Q: What does DFT-HSE06 give for orthorhombic Ga1 N2 Y1 (No. 26)?
A: The lattice thermal conductivity along the most conductive direction at 300 K from the Boltzmann transport equation with HSE06 is 20.90 W m⁻¹ K⁻¹ and the HSE06 isotope effect P = κ_pure/κ_nat − 1 on the lattice thermal conductivity at 300 K is 0.86 %.

When Cu2ZnGeS4 (phase not stated) is measured, the electronic permittivity is 6.3 (Sellmeier extrapolation to infinite wavelength, spectroscopic ellipsometry).
Q: What does DFT-r2SCAN give for wurtzite-stannite Cu2ZnGeS4 (Pmn21)?
A: The clamped-ion permittivity ε_∞ computed with the r2SCAN functional is 7.74.

Task: estimate the r2SCAN+rVV10 result for monoclinic Ge4 La2 Y3 (No. 14).
Answer: crystallographic density D_x 6.01 g/cc, energy relative to the most stable decomposition products -26 meV per atom, cohesive energy per atom 5.22 eV per atom and electronic DOS g(E_F) 0.49 per eV per atom

Q: What does DFT-r2SCAN give for tetragonal Mn1 Rb1 Te2 (No. 119)?
A: The B_0 is 23 GPa.

Task: estimate the DFT-HSE06 result for triclinic N2 W1 Y1 (No. 2) (carriers: electrons).
Answer: m_e* (HSE06, lightest direction) 0.24 m_0, m_e* (HSE06, heaviest direction) 0.79 m_0, assured electron density-of-states effective mass (HSE06) 0.73 m_0, electron Fermi-surface complexity factor calculated with the HSE06 hybrid functional 2.4, assured Fermi surface complexity factor for electrons from HSE06 2.4 and smallest HSE06 direct gap between the first and second conduction bands near the band edge 0.08 eV

Task: estimate the a model fitted to full electron-phonon transport (PBEsol, on bands fitted to HSE06's) result for Ag2GaAlSe4 (I-4).
Answer: n-type PF_max (averaged over directions, model fitted to full electron-phonon matrix elements) 7.0 μW/(cm K²)

Q: What does DFT-r2SCAN give for MAX-phase Hf2SnN?
A: The enthalpy of formation is -1.11 eV per atom.

Q: What does DFT-r2SCAN give for the (120) surface of Lu4Ni2C5 (Pmm2) (no spin)?
A: The work function φ is 3.26 eV.

Q: What does MPB, on r2SCAN+rVV10 with the gap of G0W0 from r2SCAN give for tetragonal S1 Se2 Te1 Zn4 (No. 121) (gap: G0W0)?
A: The lower wavelength bound of a waveguide's anomalous-dispersion regime is 708 nm.

Q: What does DFT-r2SCAN give for tetragonal Cd2 O1 Se1 (No. 122)?
A: The shear modulus is 15 GPa and the modulus of elasticity is 43 GPa.

Q: What does DFT-r2SCAN give for a tetragonal O4 Sn1 Ti1(1 1 0) slab (No. 113)?
A: The E_surf is 0.86 J/m^2.

Measurements on SrMgF4 (P21) find a volume of 13.31 Å³/atom (298 K, diffraction).
Task: estimate the r2SCAN+rVV10 result for orthorhombic strontium magnesium fluoride (No. 36).
Answer: atomic volume 13.0 Å³/atom